Calculated properties

| formula | space group | case | theory | remark | ω_max(Γ) [cm^-1] | observed |
|---|---|---|---|---|---|---|
| chalcopyrite lithium indium telluride | - | - | PBEsol | without LO-TO splitting | 329 | - |
| MgZnO2 | P3m1 | +3% uniaxial strain along [0001] | PBEsol | without LO-TO splitting | 526 | - |
| silicon disulfide (SiS2) | #92 | - | PBEsol | without LO-TO splitting | 577 | SiS2 (bulk chain structure of edge-sharing tetrahedra, Ibam): highest zone-centre phonon = 630 cm⁻¹ (Raman) |
| AlCMo2 | #187 | - | r²SCAN | without LO-TO splitting | 646 | - |
| hexagonal molybdenum phosphide | - | -0.5% uniaxial deformation along [11-20] | PET-OMAD-S (machine-learned potential) | without LO-TO splitting | 402 | unstrained MoP (P-6m2): highest zone-centre phonon = 409 cm⁻¹ (single crystal, Raman at room temperature) |
| NaLi2P | Fm-3m | - | r²SCAN | without LO-TO splitting | 350 | - |
| rubidium arsenide (Rb3As) | #194 | - | PET-OMAD-S (machine-learned potential) | without LO-TO splitting | 98 | - |
| Al3As2P | #156 | under biaxial strain of +2% in the (10-10) plane | PBEsol | without LO-TO splitting | 410 | - |
| AlInN3Sc | #156 | - | PBEsol | without LO-TO splitting | 662 | - |
| GeSiW | #43 | - | PBEsol | without LO-TO splitting | 342 | - |
| Ni3Pd | P63/mmc | - | PBEsol | without LO-TO splitting | 279 | - |
| L12 HfIr3 | - | under biaxial strain of +1.2% in the (001) plane | PET-OMAD-S (machine-learned potential) | without LO-TO splitting | 172 | - |
| GeMoTi | #156 | - | PBEsol | without LO-TO splitting | 287 | - |
| ScCuSn | F-43m | - | LDA | without LO-TO splitting | 241 | - |
| fluorite-type AuGa2 | - | +1.2% uniaxial deformation along [001] | r²SCAN | without LO-TO splitting | 151 | - |
| cubic Laves phase Ir2La | - | - | PBEsol | without LO-TO splitting | 202 | - |
| AuIn2 | #225 | under biaxial strain of +2% in the (111) plane | r²SCAN | without LO-TO splitting | 119 | - |
| Al2AsSb | #115 | under biaxial strain of +2% in the (001) plane | PBE | without LO-TO splitting | 340 | - |
| Li2PdSb | #216 | - | PBEsol | without LO-TO splitting | 367 | - |
| B1 rubidium fluoride | - | - | PBEsol | without LO-TO splitting | 147 | highest zone-centre phonon = 156 cm⁻¹ (far-infrared reflection) |
| BeSe2Zn | #156 | - | PBEsol | without LO-TO splitting | 508 | - |
| α-Ti | P63/mmc | - | PBEsol | without LO-TO splitting | 192 | - |
| AlB2-type titanium diboride | #191 | - | PBE | without LO-TO splitting | 881 | - |
| zinc-blende BeSe | F-43m | - | PBEsol | without LO-TO splitting | 511 | BeSe (F-43m): highest zone-centre phonon = 501 cm⁻¹ (film, Raman scattering) |